At the GW (G₀W₀@PBE) level, α-Li3N (under biaxial strain of +2.4% in the (0001) plane) shows a calculated minimum direct energy gap of 1.920 eV. At the MACE-MPA-0 (machine-learned potential) level, FeLuSi (space group P4/nmm) shows a cell volume per atom of 16.9 Å³ per atom. According to MS-B86bl, Y2PrMg5 (space group I4/mmm) has a magnetic moment per atom of 0.28 Bohr magnetons per atom. At the PBEsol level, Au3FeF7 (space group Cmmm) shows a mean density of states in a window of roughly ±0.4 eV centred on EF of 0.438 states/eV per atom, a spin polarisation in the vicinity of the Fermi level of -22.81 % and a highest spin moment of any atom of 4.093 μ_B. According to r2SCAN, Sn2LaKO6 (space group I-42m) (under biaxial strain of +2% in the (001) plane) has a cell volume per atom of 13.6 Å³ per atom. At the OFR2 level, Ni3MoSi5 (space group P3m1) shows a mean density of states in a window of roughly ±0.2 eV centred on EF of 0.374 states/eV per atom. At the r2SCAN level, Ti2PdNi3Al2 (space group P3m1) (+1% uniaxial strain along [1-100]) shows a cell volume per atom of 13.8 Å³ per atom. According to LDA, CaSrTeO5 (space group Cm) has a calculated band gap of 1.60 eV. According to TPSS, PbTiScN (space group P-3m1) (at the lattice parameters of ScTiSnN) has a mean density of states in a window of roughly ±0.2 eV centred on EF of 0.445 states/eV per atom. At the r2SCAN+rVV10 level, C6H18Cr2N12 (space group R-3) (-1.6% uniaxial strain along [1-100]) (remark: doubtful) shows a me* of 3.95 m0. At the PBEsol level, perovskite InBiO3 (space group Pna21) (+0.8% strain applied along the [010] axis) shows a cell volume per atom of 14.0 Å³ per atom. Experimentally, unstrained InBiO3 (Pna21) has a volume of 13.99 Å³/atom (diffraction). At the BLYP level, AuPd5C2 (space group C2) (remark: doubtful: it includes the strain energy of another functional's geometry) shows an enthalpy of formation of 0.32 eV per atom. At the LDA level, IrAgS2 (space group P-3m1) (at the lattice parameters of NaIrS2) shows a calculated minimum direct energy gap of 0.520 eV. At the r2SCAN+D4 level, C4H6O2Te2 (space group P-1) (remark: doubtful) shows a me* of 2.22 m0. At the LDA (VWN) level, Pd2Ir7La3 (space group R-3m) shows a mean density of states in a window of roughly ±0.4 eV centred on EF of 0.847 states/eV per atom. At the AM05 level, CaPt2AlSi (space group P4/nmm) shows a cell volume per atom of 17.6 Å³ per atom. According to HSE06+D3(BJ), AsS (space group F-43m) (remark: doubtful: it includes the strain energy of another functional's geometry) has an enthalpy of formation of 0.67 eV per atom. In experiments on As4S4 (α, monoclinic, P21/c), the formation enthalpy is -146 kJ/mol (298.15 K). According to M05-2X, Ga5P3As2 (space group C2) (+2.25% shear, axes [010] and [001]) (remark: doubtful: the k-points may have missed a band edge, or a crossing of bands) has a calculated band gap of 3.91 eV. Experimentally, unstrained GaAs0.4P0.6 (alloy, F-43m) has a band gap of 2.1 eV (300 K). At the r2SCAN level, AlIn2Se4 (space group I-4) (under biaxial strain of -1.5% in the (001) plane) shows a unit-cell parameter a of 6.044 Å, a length of lattice vector c of 11.16 Å, a ρ of 4.662 g/cc, a mean distance to the closest neighbouring atom of 2.486 Å, a shortest center-to-vertex distance in the In coordination polyhedron of 2.610 Å and a longest In bond length in the first coordination shell of 2.812 Å. According to PBEsol+D3(BJ), Au2AgSb (space group P4/mmm) has a cell volume per atom of 20.3 Å³ per atom. At the PBEsol level, Pb2ZnS2Se (space group C2) shows a bulk elastic modulus of 51 GPa. At the AM05 level, CaNi2AlIn (space group I-4m2) shows a mean density of states in a window of roughly ±0.2 eV centred on EF of 0.611 states/eV per atom. At the HSE06 level, MnCoY (space group Pmma) shows a bulk elastic modulus of 127 GPa. According to HSE06, Hf2ScLiO6 (space group R3) has a calculated minimum direct energy gap of 6.494 eV. At the HSE06+D3 level, C10H10O4Se2 (space group P-1) shows a ρ of 2.137 g/cc, a mean distance to the closest neighbouring atom of 1.183 Å, a unit-cell parameter a of 5.532 Å, a b-axis length of 6.819 Å, a length of lattice vector c of 7.854 Å and a ⟨d⟩ from the Se site to its 2 NNs of 1.921 Å. At the PBEsol level, AuPb2O2I (space group R-3m) shows a cell volume per atom of 24.1 Å³ per atom. According to PET-OMat-S (machine-learned potential), Gd2S3-type Y2O3 (space group Pnma) (-3% uniaxial strain along [010]) has a strain-induced change in total energy of 10.94 meV atom⁻¹ and a uniaxial tensile stress (negative in compression) of -9.077 GPa. At the vdW-DF3-opt1 level, W2Ru5 (space group R-3m) (+2.4% biaxial strain in the (0001) plane) shows a mean density of states in a window of roughly ±0.2 eV centred on EF of 1.153 states/eV per atom. According to vdW-DF2, MgSb2O6 (space group P-31m) has an elastic constant C33 of 134.5 GPa, an elastic constant C44 of 49.45 GPa, a Poisson's ratio (Voigt–Reuss–Hill average) of 0.271, a longitudinal sound velocity vl (polycrystalline) of 5.910 km s⁻¹, an isotropic aggregate VS of 3.315 km s⁻¹ and an elastic-constant Debye temperature TD of 473.1 K. At the r2SCAN level, wolframite-type TaGaO4 (under biaxial strain of -2% in the (010) plane) shows a me* of 0.93 m0. According to HSE06, β-WB (-0.8% strain applied along the [010] axis) has a mean density of states in a window of roughly ±0.2 eV centred on EF of 0.309 states/eV per atom, a Fermi velocity averaged over the Fermi surface of 8.113 10⁵ m/s, a strain-induced change in total energy of 0.866 meV atom⁻¹ and a uniaxial tensile stress (negative in compression) of -3.366 GPa. According to rev-vdW-DF2, FeTeCl7 (space group P1) (at 2 GPa) has a highest spin moment of any atom of 3.658 μ_B.